Simulation summary

We ran HISS on rhombohedral cobalt titanium trioxide (#148) (on the r2SCAN+U structure) and found that its calculated band gap is 4.71 eV. Experimentally, it has a band gap of 2.25 eV. We ran GGA-PBE on lacunar spinel GaNb4S8 and found that its calculated band gap is 0.00 eV. In experiments on it, the band gap is 0.13 eV (cubic lacunar spinel, single crystal, 300 K, infrared reflectivity). We ran BEEF-vdW on tetragonal Mn3Ta2O8 (#88) and found that its calculated band gap is 1.76 eV. When ZnB12O14(OH)10 (P21/c) is calculated with GGA-PBEsol, the calculated band gap is 5.78 eV. We ran HSEsol on ulexite (NaCaB5O6(OH)6·5H2O) and found that its calculated band gap is 7.08 eV. When rock salt potassium hydride is calculated with B3LYP, the calculated band gap is 4.99 eV. When orthorhombic Ba2In2Se5 (#61) (on the r2SCAN+rVV10 structure) is calculated with r²SCANh, the calculated band gap is 2.48 eV. When tetragonal Cs5P5Se12 (#81) (on the r2SCAN+rVV10 structure) is calculated with G0W0@r²SCAN, the calculated band gap is 2.86 eV. Measurements on it find an optical gap of 2.17 eV (approximate absorption edge). We ran r2SCAN meta-GGA on rhombohedral divanadium trioxide and found that its calculated band gap is 0.00 eV. As measured, V2O3 (monoclinic, C2/c) has an optical gap of 0.66 eV (low-temperature insulating phase). We ran r²SCANh on cubic cobalt triphosphide (#204) and found that its calculated band gap is 0.24 eV. Measurements on it find a band gap of 0.43 eV (skutterudite, 298 K). When NiWO4 (P2/c) is calculated with GGA-PBE, the calculated band gap is 1.15 eV. When it is measured, the band gap is 2.97 eV (wolframite). We ran HSE06 hybrid DFT on triclinic CuWO4 (P-1) and found that its calculated band gap is 3.57 eV. As measured, it has a band gap of 2.25 eV. When scheelite-type potassium metaperiodate is calculated with PBE0, the calculated band gap is 5.36 eV. We ran HSEsol on cubic CaZrO3 (Pm-3m) and found that its calculated band gap is 4.86 eV. When Ag7AsS6 (P213) (on the r2SCAN structure) is calculated with HSE06 hybrid DFT, the calculated band gap is 1.53 eV. When CdIn2S4 (Fd-3m) is calculated with HSEsol, the calculated band gap is 2.29 eV. In experiments on it, the band gap is 2.35 eV (single crystal, room-temperature optical absorption). When orthorhombic Bi2Fe4O9 (#55) (on the r2SCAN+U structure) is calculated with CAM-B3LYP, the calculated band gap is 6.67 eV. In experiments on Bi2Fe4O9 (Pbam), the band gap is 2.1 eV (approximate value). When phenacite-type trigermanium tetranitride is calculated with r²SCANh, the calculated band gap is 3.59 eV. We ran HSE06 hybrid DFT on trigonal bismuth tellurium iodide (#156) and found that its calculated band gap is 1.87 eV. Measurements on it find a band gap of 0.38 eV. When TlBiS2 (R-3m) (on the r2SCAN+rVV10 structure) is calculated with DD-r²SCANH (remark: without spin–orbit coupling, which may invert its bands), the calculated band gap is 0.92 eV. Experiment gives it a band gap of 0.4 eV. When monoclinic In4(P2S6)3 (#14) is calculated with HSE06 hybrid DFT, the calculated band gap is 2.55 eV. We ran CAM-B3LYP on calcite-type GaBO3 (R-3c) (on the r2SCAN structure) and found that its calculated band gap is 9.62 eV. We ran HSE06 hybrid DFT on orthorhombic molybdic anhydride (remark: it relaxed far from the starting structure) and found that its calculated band gap is 3.50 eV. Measurements on it find a band gap of 2.9 eV (crystalline). We ran B3LYP on orthorhombic SrPbO3 (Pnma) and found that its calculated band gap is 1.65 eV. Measurements on it find a band gap of 1.76 eV (optical). We ran vdW-DF3-opt2 on triclinic niobium(V) iodide (#2) and found that its calculated band gap is 0.59 eV. In the lab, NbI5 (phase not stated) shows a band gap of 1.0 eV. We ran r2SCAN meta-GGA on skutterudite iridium triantimonide and found that its calculated band gap is 0.36 eV. When scheelite-type NaIO4 (I41/a) is calculated with revPBE+D3, the calculated band gap is 1.99 eV. When monoclinic KEuPSe4 (#11) (on the r2SCAN+rVV10 structure) is calculated with PBEsol with Hubbard-I f levels (remark: probably, if the other bands' is wider than in PBEsol), the calculated band gap is 1.70 eV. In experiments on it, the optical gap is 1.88 eV (at an unstated temperature). We ran r²SCAN+rVV10 on orthorhombic NbSbO4 (#33) and found that its calculated band gap is 2.91 eV. When it is measured, the band gap is 3.1 eV (powder). We ran PBE0 on strontianite (SrCO3) (Pnma) and found that its calculated band gap is 7.26 eV. We ran HSE06 hybrid DFT on orthorhombic BaV2O5(SeO3) (#62) (on the r2SCAN structure) and found that its calculated band gap is 3.24 eV. When it is measured, the band gap is 2.13 eV (powder, UV-vis diffuse reflectance). We ran HSEsol on orthorhombic disodium metasilicate (#36) and found that its calculated band gap is 5.72 eV.